| Formula | Symmetry | Case | measured | Method | Remark | Result |
|---|---|---|---|---|---|---|
| I1 P1 Sr2 | P-3m1 | - | - | vdW-DF-cx | - | atomic volume 34.0 Å³ per atom |
| Hf2 O8 Si1 Sn1 | Cmm2 | - | - | DFT-r2SCAN | - | lowest optical-branch frequency at the BZ center (negative for an imaginary mode) 77.50 cm^-1 |
| Ag8CuNi | Cmmm | -3% biaxial strain in the (001) plane | - | DFT-r2SCAN | - | distance from Cu to its farthest first-shell neighbor 2.871 angstrom; lattice strain Δd/d0 of the (001) planes 3.920 % |
| MAX-phase niobium gallium carbide | - | - | - | r2SCAN+rVV10 | - | enthalpy of formation -0.64 eV/atom |
| LiBaSb | P-6m2 | - | - | DFT-PBEsol | - | directionally averaged hole effective mass (harmonic mean) 0.146 mₑ; Hill shear modulus 21.84 GPa; Young's modulus E in the Hill approximation 53.38 GPa; elastic stiffness coefficient c11 68.60 GPa; elastic stiffness coefficient c12 18.53 GPa |
| C1 N4 Nb3 V2 | P3m1 | - | - | optB86b-vdW | - | density of states N(E) averaged over approximately EF ± 0.2 eV 0.387 states/eV per atom |
| Ga2 Hf2 La1 | I4/mmm | - | - | PET-OMat-S (machine-learned potential) | - | Hill shear modulus 27.23 GPa; Young's modulus E in the Hill approximation 72.92 GPa; elastic stiffness coefficient c11 96.01 GPa; elastic stiffness coefficient c12 54.54 GPa; elastic stiffness coefficient c13 66.70 GPa; elastic stiffness coefficient c33 123.0 GPa |
| beta-diniobium nitride | - | - | - | DFT-r2SCAN | - | atomic volume 13.5 Å³ per atom |
| Ag2Al2SSe3 | C2 | - | - | DFT-HSE06 | - | enthalpy of formation -0.80 eV/atom |
| Ba3 Ca1 Se4 | Cmmm | - | - | DFT-PBEsol | - | enthalpy of formation -2.01 eV/atom |
| Al1 N3 Sc2 | C2/c | - | - | DFT (LDA) | - | atomic volume 10.1 Å³ per atom |
| Ta3NbW4 | Cmmm | - | - | optB88-vdW | doubtful: it includes the strain energy of another functional's geometry | enthalpy of formation -0.08 eV/atom |
| MgCd3S2Se2 | R3m | - | - | DFT-r2SCAN | - | lowest optical-branch frequency at the BZ center (negative for an imaginary mode) 29.05 cm^-1; mean clamped-ion dielectric constant 5.447; zero-frequency electronic refractive index (directional average) 2.334 |
| B1 aluminum nitride | - | -3.6% biaxial strain in the (001) plane | AlN (F-43m): highest zone-centre phonon 646 cm⁻¹ (film, infrared spectroscopic ellipsometry) | DFT-r2SCAN | without LO-TO splitting | ω_max(Γ) 619 cm^-1 |
| Ga2 Gd1 Ir2 | I4/mmm | - | - | MACE-MPA-0 (machine-learned potential) | - | bulk elastic modulus 129 GPa |
| As4 Be1 Mg1 Si2 | I-42m | - | - | DFT-r2SCAN | - | calculated lowest direct bandgap 0.838 eV |